| Crystal | Space group | Case | experimental value | Functional | Remark | Result |
|---|---|---|---|---|---|---|
| BaCa₂PbSe | P4/mmm | - | - | RPBE | - | C33 61.98 GPa; C44 8.51 GPa |
| Li4BN2Cl | P4/mmm | - | - | PET-OMat-S (machine-learned potential) | - | formation energy per atom -0.9 eV atom⁻¹ |
| Mn₂Ni | I4/mmm | - | - | r²SCAN | not the ground state | DOS within ~0.2 eV of E_F 1.163 states/eV per atom; mean magnitude of the group velocity on the Fermi surface 2.502 10⁵ m/s; spin polarisation in the vicinity of the Fermi level 45.60 %; highest spin moment of any atom 2.893 μB |
| ordered NbSnS₃Te₀.₅Se₀.₅ | P3m1 | - | - | rVV10 | - | DOS within ~0.4 eV of E_F 0.392 states/eV per atom |
| PbGe | P6₃mc | - | - | LDA (VWN) | - | calculated E_g 0.0 eV |
| cubic Li₃Bi | Fm3̄m | - | - | r²SCAN | - | compression modulus 30 GPa |
| ScAlGaN₃ | P3m1 | - | - | PET-OMAD-S (machine-learned potential) | without LO-TO splitting | highest-frequency Γ mode without LO–TO splitting 703 cm^-1 |
| AlB2-type HfB₂ | P6/mmm | - | density = 11.19 g/cm³ (hexagonal, theoretical density), a = 3.142, c = 3.476 Å (hexagonal) | GGA-PBEsol | - | density ρ 11.38 g/cm^3; nearest-neighbor distance averaged over all atoms 2.035 Å; lattice parameter a 3.126 Å; c-axis lattice parameter 3.449 Å; mean distance between the hafnium site and the 12 closest atoms 2.496 Å |
| Zn4SnGeSi2N8 | P1 | -2% biaxial strain in the (001) plane | - | GGA-PBE | - | volume per atom 11 A^3/atom |
| zinc-blende ZnSe | F4̄3m | +0.5% isotropic strain within the (001) plane | unstrained ZnSe (F-43m): volume = 22.55 Å³/atom (diffraction) | Stillinger-Weber (force field) | - | volume per atom 23 A^3/atom |
| ordered Al₀.₅Sc₀.₅N | C2/m | - | - | revPBE | - | formation energy per atom -1.3 eV atom⁻¹ |
| Sr₂MnFeO₆ | P4/mmm | applied [110]–[001] shear of +1.5% | - | GGA-PBEsol | - | DOS within ~0.2 eV of E_F 0.275 states/eV per atom; spin polarisation in the vicinity of the Fermi level 32.20 %; highest spin moment of any atom 2.791 μB; strain energy 0.858 meV per atom; shear stress τ 1.692 GPa |
| PtPdTe₄ | C2/m | -1.6% isotropic strain within the (001) plane | - | GGA-PBEsol | - | DOS within ~0.2 eV of E_F 0.447 states/eV per atom; strain energy 4.047 meV per atom; mean in-plane stress σ_∥ (positive = tensile) -1.730 GPa |
| CoBr2 | - | sheet, +3% biaxial strain in its plane | - | HSE | - | net magnetization 1.0 μB per atom |
| YAlO₃ | Imma | +1.5% uniaxial strain parallel to [001] | unstrained YAlO3 (Pnma): static permittivity = 16 (298 K) | GGA-PBEsol | - | static ε_r 23 |
| InAuO | Cmme | - | - | DFT-LDA | - | density ρ 9.612 g/cm^3; nearest-neighbor distance averaged over all atoms 2.100 Å; lattice parameter a 6.101 Å; b 8.448 Å; c-axis lattice parameter 4.395 Å; mean distance between the gold site and the 2 closest atoms 2.002 Å |